Calculated properties

| crystal | symmetry | system | theory | remark | result | measured |
|---|---|---|---|---|---|---|
| SmAu2Ge2 | I4/mmm, No. 139 | - | r²SCAN | - | charge-current spin polarization Pj (majority spin positive) 0.0 % | - |
| CsBaLa3Sb2TeSeS | R3m | - | HSE | - | ΔEf -1.76 eV atom⁻¹ | - |
| TiN | P63/mmc, No. 194 | - | r²SCAN | - | net magnetic moment μ 0.00 Bohr magnetons per atom | - |
| LaPdH3 | P-6m2, No. 187 | - | r²SCAN | - | ΔEf -0.51 eV atom⁻¹ | - |
| MgHf2Rh5B2 | P4/mbm | - | GGA-PBE | - | net magnetic moment μ 0.00 Bohr magnetons per atom | - |
| O1-CoO2 | - | - | r2SCAN+rVV10 | - | CBM spin splitting 0.00 eV | - |
| Ba2AgAuBi2 | Pmmn, No. 59 | - | r²SCAN | - | theoretical density 8.29 g/cm3; energy relative to competing phases 3 meV per atom; energy of cohesion 3.35 eV atom⁻¹; total DOS at the Fermi energy 0.032 per eV per atom | - |
| KLiNi2O4 | C2/m, No. 12 | - | r²SCAN | the magnetic order is undecided | largest site-resolved magnetic moment 0.83 Bohr magnetons; saturation magnetisation μ_0M_s 0.29 T; energy change from FM to the most stable non-FM ordering 0.0 meV per magnetic atom | - |
| BaPtAs | P213 | - | r2SCAN+rVV10 | - | net magnetic moment μ 0.00 Bohr magnetons per atom | - |
| CuNiF7 | P-1, No. 2 | - | GGA-PBE | - | largest site-resolved magnetic moment 0.87 Bohr magnetons; saturation magnetisation μ_0M_s 0.00 T; magnitude of the spin polarization at the Fermi level 0.0 %; energy change from FM to the most stable non-FM ordering -3 meV per magnetic atom | - |
| LaPt2In | P63/mmc | - | r²SCAN | - | bulk modulus B 106 GPa | - |
| Co7NiCu2 | R-3m, No. 166 | - | r²SCAN | - | theoretical density 9.12 g/cm3; energy relative to competing phases 44 meV per atom; energy of cohesion 4.52 eV atom⁻¹; total DOS at the Fermi energy 0.62 per eV per atom | - |
| BaBe2P2 | I4/mmm | - | r2SCAN+rVV10 | - | V/N 17.9 Å³/atom | - |
| Cs3LiAg2Bi2 | C2/m, No. 12 | - | HSE06 with spin-orbit coupling | - | calculated E_gap 1.35 eV | - |
| CsFe(CO3)2 | I-42d, No. 122 | - | r²SCAN | - | V/N 16.1 Å³/atom | - |
| Ni2TiO4 | Fd-3m, No. 227 | - | r2SCAN+U | - | net magnetic moment μ 0.57 Bohr magnetons per atom | - |
| CsBaInTe3 | Cmcm, No. 63 | - | GGA-PBE | - | theoretical density 4.47 g/cm3; energy relative to competing phases 29 meV per atom; energy of cohesion 3.11 eV atom⁻¹ | - |
| UPd2Al3 | P6/mmm, No. 191 | - | r²SCAN | - | largest site-resolved magnetic moment 2.41 Bohr magnetons; magnitude of the spin polarization at the Fermi level 16 % | ordered moment 0.85 μB (hexagonal, for U) |
| MnOF | P41212, No. 92 | - | r2SCAN+rVV10 | - | theoretical density 4.73 g/cm3; energy relative to competing phases 16 meV per atom; energy of cohesion 4.88 eV atom⁻¹ | - |
| Cs2Se3 | Cmc21, No. 36 | - | the RPA on the volume (on PBEsol's orbitals) | - | RPA equilibrium volume 37.96 Å³/atom | volume 37.86 Å³/atom (diffraction) |
| Cd2CoFeO6 | R-3, No. 148 | - | r2SCAN+U | - | theoretical density 6.94 g/cm3; energy relative to competing phases 135 meV per atom; total DOS at the Fermi energy 0.26 per eV per atom | - |
| NaSrCrH6 | F-43m, No. 216 | - | r²SCAN | - | ΔEf -0.39 eV atom⁻¹ | - |
| Ti3TaNb3Mo | R3m, No. 160 | - | r2SCAN+rVV10 | - | theoretical density 8.50 g/cm3; energy of cohesion 6.13 eV atom⁻¹; total DOS at the Fermi energy 1.53 per eV per atom | - |
| NiV2Br6 | P2/m, No. 10 | - | r2SCAN+rVV10 | - | theoretical density 4.98 g/cm3; energy relative to competing phases 40 meV per atom; energy of cohesion 3.68 eV atom⁻¹ | - |
| BeB2C2 | Cc | - | HSE | - | energy relative to competing phases 35 meV per atom | - |
| CuZr2NbS6 | P312 | - | r2SCAN+rVV10 | - | net magnetic moment μ 0.00 Bohr magnetons per atom | - |
| NaNbO2 | P63/mmc, No. 194 | - | r²SCAN | - | calculated E_gap 1.72 eV | - |
| Li2MnS2 | P-3m1, No. 164 | - | r²SCAN | - | net magnetic moment μ 0.00 Bohr magnetons per atom | - |
| FeP2O6 | I-42m, No. 121 | - | r2SCAN+U | - | theoretical density 2.00 g/cm3 | - |
| Ni3US4 | Pm-3n | no spin | r²SCAN | - | calculated E_gap 0.00 eV | - |
| Ba4Sb2O | I4mm, No. 107 | - | r²SCAN | - | calculated E_gap 0.98 eV | - |
| K2PtBr4 | P4/mmm, No. 123 | compare: mixture | PBEsol against the same mixture | - | energy above the competing phase assemblage at the GGA-PBEsol level 31 meV per atom | - |